CdCs2S2 in Ibam, bromine atom occupying a sulfur lattice site, 1 of 12 replaced / HISS / computed widest gap near the Fermi level 1.972 eV / computed gap between filled and empty levels 1.061 eV / net spin moment of the cell 1 μB / largest spin moment on one atom 0.184 μB
Ga2Co in P21/m, cadmium atom occupying a gallium lattice site (11-fold site), 1 of 24 replaced / OFR2 / density of states within about 0.4 eV of the Fermi level 0.440 states/eV per atom
Ni2PtCo2 in I4/mmm, (110)-oriented surface, 5.5 Å thick / r²SCAN / net magnetic moment 1.2 μB/atom
InTi3 in Pm-3n, neutral indium vacancy, 32-atom simulation cell / rev-vdW-DF2 / density of states within about 0.4 eV of the Fermi level 1.476 states/eV per atom
PtSc3C in Imma / r²SCAN+SOC / density of states within about 0.4 eV of the Fermi level 0.734 states/eV per atom
Hf3B2Bi in P63/mmc, neutral bismuth vacancy, 36-atom simulation cell / GGA-PBEsol / density of states within about 0.4 eV of the Fermi level 0.409 states/eV per atom
Ga4ZnBa2Ge3 in P-4m2, neutral barium vacancy, 30-atom simulation cell / HSE / density of states within about 0.4 eV of the Fermi level 0.270 states/eV per atom
Pd6Ca2Sb in C2/m, (100)-oriented surface, 4.7 Å thick / PET-MAD-S 1.6 (machine-learned potential) / surface energy 1.2 J/m2
ordered Cd0.5Zn0.5S in Pmm2, selenium atom occupying a sulfur lattice site (next to 4 Cd), 1 of 12 replaced / GGA-PBEsol / computed widest gap near the Fermi level 1.168 eV / computed gap between filled and empty levels 1.168 eV
FeKO2 in I-42d / LDA / largest spin moment on one atom 3.642 μB; vs experiment: FeKO2 (Pbca): ordered moment 3.91 μB (for Fe, neutron powder diffraction)
AuPd2Se3 in P-3m1, antimony atom occupying a gold lattice site, 1 of 6 replaced / TASK / density of states within about 0.4 eV of the Fermi level 0.225 states/eV per atom
Mo7Ta in R-3m / GGA-PBEsol / formation energy -0.1 eV/atom
RhMnBaP2 in I-4m2 / GGA-PBEsol / lowest optical phonon at the zone centre (negative if imaginary) 89.44 cm⁻¹
Nb3TaBaO6 in I4/mmm / SevenNet-l3i5 (machine-learned potential) / shear modulus (Hill average) 79.91 GPa / Young's modulus (Hill average) 207.6 GPa / highest zone-centre vibration of the computed cell 597.8 cm⁻¹ / energy of mixing from BaNb4O6 and BaTa4O6 in the P4/mmm structure -16.74 meV/atom / Poisson's ratio (Hill average) 0.299 / longitudinal speed of sound in a polycrystal 6.015 km/s
Rh5TiSc2B2 in P4/mbm, lanthanum atom occupying a scandium lattice site, 1 of 8 replaced / HSE / density of states within about 0.4 eV of the Fermi level 0.202 states/eV per atom
ZrGe2O6 in P-31m, (11-20)-oriented surface, 9.8 Å thick / HSEsol / computed smallest direct gap 5.370 eV
ordered In0.2Al0.8N in I-4, carbon atom occupying a nitrogen lattice site (next to 3 Al and 1 In), 1 of 20 replaced / r²SCAN+D3(BJ)-ATM (remark: doubtful: the cell isn't fully relaxed) / computed widest gap near the Fermi level 2.026 eV / computed gap between filled and empty levels 0.727 eV; vs experiment: In0.2Al0.8N (alloy, P63mc): band gap 4.44 eV (film, in the basal plane, 300 K, spectroscopic ellipsometry)
Li2CaAg2As2 in R-3m, neutral As-on-Ag antisite, 28-atom cell / r²SCAN / mean outward shift of the defect site's first shell of neighbours 0.038 Å / largest shift of a host atom 0.418 Å
MoSnS3Se in C2/m, atomically thin sheet, 2-layer / r²SCAN+rVV10 / density of states within about 0.2 eV of the Fermi level 0.335 states/eV per atom
Al7Mg2Ca3 in C2/m / GGA-PBEsol / bulk modulus 55 GPa
InZn2La2 in P4/mbm, (100)-oriented surface, 14.4 Å thick / PET-OMAD-S (machine-learned potential) / surface energy 0.9 J/m2
tetragonal TiSrO3 / HSEsol / computed band gap 3.3 eV; vs experiment: band gap 3.22 eV (perovskite, single crystal, 8 K, photoluminescence)
PtCa2O4 in Pbam, (100)-oriented surface, 11.4 Å thick / HISS+SOC / ionization energy 5.7 eV
CoIr2, (110)-oriented slab, parent-cubic {100} orientation, with a thickness of about 9 Å / GGA-PBEsol / work function 5.5 eV
Ba2MgAgAl4 in C2/m / GGA-PBEsol / volume 27 Å³/atom
CsRbBr2F12 in R-3m / HSE / formation energy -1.5 eV/atom
YCuSnS3 in Ama2, Co substituting for Cu, 1 in 6 / r²SCAN+rVV10 / net spin moment of the cell 2 μB / largest spin moment on one atom 1.790 μB
WSi2C3 in P3m1, neutral H interstitial, 24-atom cell, from the pure elements / TM / formation energy 0.0 eV
CaCsSbCl6 in P312 / MACE-MPA-0 (machine-learned potential) / shear modulus (Hill average) 4.40 GPa / Young's modulus (Hill average) 11.34 GPa / elastic constant C11 20.12 GPa / elastic constant C12 9.49 GPa / elastic constant C13 4.51 GPa / elastic constant C33 10.20 GPa
Bi2RuMnP2 in Pm / r²SCAN (remark: doubtful) / energy of mixing from MnRuP4 and MnRuBi4 in the P2/m structure 70.58 meV/atom
ZnAgRbS2 in Cmme / r²SCAN / hole mass (harmonic mean over directions) 0.666 m_e
GeTiTe3 in R-3, atomically thin sheet, 1L / rMS-RPBEl / work function 4.5 eV